Calculated properties

| formula | symmetry | case | theory | result | measured |
|---|---|---|---|---|---|
| V-Au compound VAu4 | I4/m | (110)-oriented surface, 9.1 Å film | GGA-PBEsol | net magnetization 0.45 μ_B/atom | - |
| In2AlPSb2 | Cm | - | PET-OMAD-S (machine-learned potential) | compression modulus 51 GPa | - |
| Li4OS3 | P3m1 | - | MACE-MPA-0 (machine-learned potential) | largest normal-mode wavenumber at the simulation cell's Brillouin-zone center 674.9 cm⁻¹ | - |
| lead tin oxide (PbSnO2) | Imma | (110)-oriented surface, 5.9 Å film | HSE06@PBE | E_vac − E_VBM 4.99 eV | - |
| AgBiClP | - | 2D slab, under +1% of biaxial strain in its plane | GGA-PBEsol | lattice parameter a 3.808 Å; height difference Δz between the highest and lowest atoms 4.440 Å | - |
| ordered MoS1.5Se0.5 | Cm | - | HSE06@PBE | calculated bandgap 1.19 eV | MoS1.5Se0.5 (alloy, P63/mmc): optical gap = 1.79 eV (1 layer, photoluminescence) |
| gallium aluminum arsenide (GaAl2As3) | - | (010) thin film, about 12 Å thick ({110} on the underlying cubic axes), with P for the outermost As | MS2 | calculated direct band gap 1.896 eV | - |
| GeO4Ti | Cmmm | (010)-oriented surface, 6.4 Å film | r²SCAN | E_vac − E_VBM 8.22 eV | - |
| ordered InSe0.5S0.5 | R3m | 2D slab, 1 layer | PBE0@PBE | calculated bandgap 3.21 eV | - |
| titanium indium oxide (Ti3InO6) | R3 | - | HSE | net magnetization 0.30 μ_B/atom | - |
| CaC2-type strontium carbide | - | (110)-oriented surface, 8.7 Å film | GGA-PBE | E_vac − E_VBM 4.59 eV | - |
| lithium carbide (LiC6) | P6/mmm | lithium-site copper, under -3% of biaxial strain in the (0001) plane, 1 in 6 | GGA-PBEsol | substitution energy 2.82 eV | - |